ordered WSe₁.₅Te₀.₅ (P3m1), (0001) biaxial strain, ε = -3% by HSE06 -> computed direct band gap 1.874 eV
HfTa₃Rh₄ (Cm) by PBEsol -> density of states N(E) averaged over approximately EF ± 0.2 eV 0.780 states/eV per atom
SrLaPt2P2 (P-3m1) by HSE06 -> min. optical phonon freq. at Γ (imag. as negative) 66.41 cm⁻¹
Ti₆W₃NiPd₂ (Immm) by EAM (force field) -> polycrystalline transverse sound velocity 2.379 km s⁻¹, elastic-constant Debye temperature TD 312.7 K
CaAuCuGe₂ (I-4m2) by PBEsol -> V/N 18.5 A^3/atom
VMoNbS₆ (Cm), (001) in-plane biaxial strain of +2%, no out-of-plane cell relaxation by r2SCAN+D3(BJ) -> min. optical phonon freq. at Γ (imag. as negative) 117.7 cm⁻¹
TiCuAl (P4/nmm), on the lattice of VCuAl by r2SCAN-L -> density of states N(E) averaged over approximately EF ± 0.2 eV 0.758 states/eV per atom
AuCu (P-6m2) by PBEsol -> V/N 14.5 A^3/atom; vs lab value: AuCu (P4/mmm): volume = 14.39 Å³/atom (diffraction)
ScAl₄P₃Se₃ (Pmm2) by r2SCAN (remark: without LO-TO splitting) -> highest optical phonon frequency at Γ 439 cm⁻¹
HgZn₃Se₃Te (R3m) by Stillinger-Weber (force field) (remark: without LO-TO splitting) -> highest optical phonon frequency at Γ 321 cm⁻¹
cubic double perovskite Sr₂AlNbO₆ by r2SCAN -> a 7.787 Å, mass density 5.501 g/cm3, mean NN distance 2.087 Å, shortest Sr–X distance (X in the first shell) 2.753 Å, d_max from Sr to its first coordination shell 2.753 Å; vs lab value: a = 7.779 Å (295 K, X-ray powder diffraction)
SrLuCuS₃ (Cmcm) by PET-OMAD-S (machine-learned potential) -> V/N 20.4 A^3/atom; vs lab value: volume = 21.15 Å³/atom (298 K, diffraction)